Calculated properties

In the lab, MoTe2 (2H, P63/mmc) shows a refractive index of 3.3 (at 1550 nm, along c, spectroscopic ellipsometry) and an electronic permittivity of 8.4 (along c, from reflectance at 1.6 um, at liquid-nitrogen temperature). In the lab, MoTe2 (P63/mmc) shows a size of the birefringence of 1.54 (roughly, negative, for light of 1,550 nm, by spectroscopic ellipsometry, on exfoliated multilayer flakes). With r²SCAN+rVV10 shifted to the HSE06 gap, we obtain for MoTe₂ (molybdenum telluride) in P6₃mc a refractive index n (λ → ∞) of 3.84, a high-frequency dielectric constant of 14.8, a n at 589 nm of 4.70, a zero-frequency electronic birefringence Δn(0) of 0.829, a Δn at 589 nm of 0.844 and an E_onset (direct absorption, α = 1/μm) of 1.44 eV.
With DFT-r2SCAN, we obtain for In₆WO₁₂ (indium tungsten oxide) in R3̄ an O 2p electron count per atom (filled states) of 4.9 and a DOS-weighted average of E − E_VBM over occupied O 2p states of -1.98 eV.
Calculations on SrAlO(BO₃) in Pccn with DFT-r2SCAN yield an Al 3p electron count per atom (filled states) of 0.7, a DOS-weighted average of E − E_VBM over occupied Al 3p states of -3.23 eV, a B 2p electron count per atom (filled states) of 1.0, a DOS-weighted average of E − E_VBM over occupied B 2p states of -3.78 eV, an O 2p electron count per atom (filled states) of 5.1 and a DOS-weighted average of E − E_VBM over occupied O 2p states of -2.09 eV.
With DFT-r2SCAN, we obtain for Ca₂Ni₃B₆ (calcium nickel boride) in Cmmm a CIE L* of 79, a CIE 1976 a* coordinate of -2, a colour coordinate b* of 6 and a CIELAB chroma C* of 6.
With DFT-r2SCAN, we obtain for NaBa₄Bi₃O₁₂ (sodium barium bismuth oxide) in Im3̄m an avg. Bader vol. (Na) of 7.3 Å^3, an avg. Bader vol. (Ba) of 23.8 Å^3, an avg. Bader vol. (Bi) of 12.0 Å^3 and an avg. Bader vol. (O) of 14.6 Å^3.
With DFT-r2SCAN, we obtain for Mo₄ZnAlC₂ (molybdenum zinc aluminum carbide) in P6̄m2 an unscreened plasma frequency of 4.63 eV, an RMS Fermi velocity of 5.06 ×10⁵ m/s, a ρ_0 × λ of 12.2 ×10⁻¹⁶ Ω m², a plasma frequency along the direction where it is lowest of 2.38 eV, an ω_p,max of 5.42 eV and an electrical resistivity times electron mean free path (ρ·λ) for transport along the best axis of 9.11 ×10⁻¹⁶ Ω m².
With DFT-r2SCAN, we obtain for Sr6AuZn in I4/mmm a 11 component of the elastic stiffness tensor in Voigt notation of 31.4 GPa, a 12 component of the elastic stiffness tensor in Voigt notation of 17.0 GPa, a 13 component of the elastic stiffness tensor in Voigt notation of 10.7 GPa, a 33 component of the elastic stiffness tensor in Voigt notation of 33.6 GPa, a 44 component of the elastic stiffness tensor in Voigt notation of 11.2 GPa and a 66 component of the elastic stiffness tensor in Voigt notation of 18.4 GPa.
Calculations on K₂TlGaI₄ (potassium thallium gallium iodide) in P2/m with r²SCAN+rVV10 shifted to the HSE06 gap yield a refractive index n at 589 nm for polarisation normal to (100) of 2.14, a refractive index at 589 nm for light polarized along b of 2.16 and a RI at 589 nm (along c) of 2.16.
Calculations on C8H5NO8U in C2/c with r²SCAN+rVV10 yield a shortest N–H bond length of 1.03 angstrom, a shortest H–C bond length of 1.08 angstrom, a shortest C–O bond length of 1.25 angstrom, a nearest-neighbour C–C distance of 1.38 angstrom and a shortest U–O bond length of 1.78 angstrom.
With DFT-r2SCAN, we obtain for Sr2ScPd3Sb4 in P-4m2 a mean interband ε″ (800–2500 nm) of 12.
Calculations on MgRhSi in Pnma with DFT-r2SCAN (remark: metallic, and in good metals electrons carry most of the heat) yield a Pugh's ratio B/G of 2.37, a P-wave velocity V_P of 6.19 km/s, a v_t of 3.22 km/s, an average sound velocity of 3.60 km/s, a Debye temperature (Θ_D) of 432 K and a minimum lattice thermal conductivity of 1.1 W/(m·K).
Calculations on CoMnSe₂ (cobalt manganese selenide) in P4̄m2 with r²SCAN+rVV10 yield a net spin moment of 0.50 Bohr magnetons per atom.
Calculations on Ti₄MoN₄ (titanium molybdenum nitride) in I4/m with DFT-r2SCAN yield an unscreened Drude plasma frequency ħω_p of 3.66 eV, a smallest principal Drude plasma energy ħω_p of 2.46 eV, a lowest plasmon energy of 13.42 eV, a negative of the ratio of the real to the imaginary part of the permittivity at 633 nm of 0.01, a solar absorptance at zero transmittance of 38 % and a luminous transmittance of a 10 nm thick film of 19 %.
With DFT-r2SCAN, we obtain for V₃Al₂C (vanadium aluminum carbide) in P4₁32 a V 3d projected DOS at the Fermi level (states/eV per V atom) of 0.90, an Al 3p projected DOS at the Fermi level (states/eV per Al atom) of 0.089 and a C 2p projected DOS at the Fermi level (states/eV per C atom) of 0.059.
Calculations on intermetallic Ca₂AuZn in P2₁/m with DFT-r2SCAN yield a ρλ along the worst axis of 21.7 ×10⁻¹⁶ Ω m².
Calculations on intermetallic Mg₁₀AuBi₄ in I4/m with r²SCAN+rVV10 yield a formation enthalpy of -0.28 eV per atom.